Task: estimate the r²SCAN+D3(BJ) result for a nanosheet of rhombohedral BiSbSeTe2 (No. 160) (1 layer thick) (remark: doubtful).
Answer: ionization energy 5.40 eV

Q: What does DFT (LDA) give for a sheet of SnPtS2Se2 (P2/m) (2 layers)?
A: The ionization energy is 6.05 eV.

Q: What does PW91 give for a nanosheet of 2H-WS2 (No. 194) (1 layer thick)?
A: The ionization energy is 5.75 eV.
Experiment gives WS2 (R3m) an ionisation energy of 5.74 eV (film, 1 layer).

Q: What does DFT (r2SCAN) give for the chalcopyrite GaCuSe2 (110) surface (9.9 Å thick)?
A: The ionization energy is 5.33 eV.